First-principles data

Q: What does BEEF-vdW give for a slab model of the (110) surface of Fe1 Ir4 Zn1 (thickness ~8 Å, Os replacing the outermost Fe atoms)?
A: The density of states N(E) averaged over approximately EF ± 0.2 eV is 1.076 states/eV per atom, the degree of spin polarisation around EF is -4.13 % and the largest local magnetic moment (spin contribution) is 2.159 Bohr magnetons.

Task: estimate the LDA+U result for a 2D sheet of O5 V2 (space group P21/c) (2-layer-thick film).
Answer: theoretical direct band gap 2.621 eV
Experimentally, bulk O5 V2 (Pmmn) has a smallest direct gap of 2.3 eV (powder, diffuse reflectance).

Task: estimate the HSE06 result for the (11-20) facet of Cs1 Te1 Tl1 (space group P3m1) (slab thickness = 12.4 Å).
Answer: EA 2.3 eV

Q: What does PBEsol give for Ge-site Al in Ge1 Hf1 Ru2 (space group Fm-3m) (site fraction 1/8)?
A: The energy of substitution is -0.6 eV.

Task: estimate the PBEsol result for the (110) surface of ZrTiFe2 (space group P4/mmm) (10.7 Å film).
Answer: E_vac − EF 4.2 eV

Task: estimate the PBEsol+DMFT result for Ge1 Pt1 Rh1 (space group F-43m).
Answer: highest long-lived on-site d-electron moment in the paramagnetic (PM) phase 0.045 Bohr magnetons, maximum equal-time d-shell moment 1.176 Bohr magnetons and m*/m_band 1.074

Task: estimate the N12 result for Te-site Br (site 2 of 2) in Pd1 Te2 (space group Pnma) (site fraction 1/16).
Answer: density of states N(E) averaged over approximately EF ± 0.4 eV 0.499 states/eV per atom

Q: What does HSE06 give for the (110) facet of Mo4 Ni1 Ta5 (space group P4/mmm) (slab thickness = 6.8 Å) (remark: doubtful: it includes the strain energy of another functional's geometry)?
A: The surface energy per unit area is 2.9 J m-2.

Q: What does r2SCAN give for F1 Ho1 O1 (space group R-3m)?
A: The largest local magnetic moment (spin contribution) is 3.900 Bohr magnetons.

Task: estimate the HSE06 result for I-site S in Br2 I1 Tl1 (space group P63/mmc) (site fraction 1/8) (remark: doubtful: the run may have ended in a false, metastable or unconverged electronic or spin state).
Answer: theoretical maximum gap around the Fermi energy 1.396 eV and theoretical energy gap between occupied and unoccupied states 0.681 eV

Task: estimate the HSE06 result for a neutral Au-on-Zn antisite in RuAuZn2 (space group P4/mmm) (32-atom cell).
Answer: density of states N(E) averaged over approximately EF ± 0.4 eV 0.278 states/eV per atom

Q: What does TASK give for the (001) facet of Mg1 Sc1 Zr1 (space group P4/nmm) (slab thickness = 13.4 Å)?
A: The E_vac − EF is 2.6 eV.

Q: What does WC give for Br2 K2 Na2 O1 (space group I4/mmm)?
A: The formation energy from the elements is -1.5 eV/atom.

Q: What does PBEsol give for the (10-10) facet of Ag1 Ga1 Sc1 (space group P-62m) (slab thickness = 6.4 Å)?
A: The surface energy per unit area is 1.6 J m-2.

Task: estimate the HSE06 result for the (111) facet of Ga2 N1 Sc6 (space group Fm-3m) (slab thickness = 5.0 Å).
Answer: theoretical band gap 0.0 eV

Q: What does rVV10 give for GaAlS3 (space group Cmc21)?
A: The lowest zone-center optical phonon frequency (negative if imaginary) is 63.24 cm-1.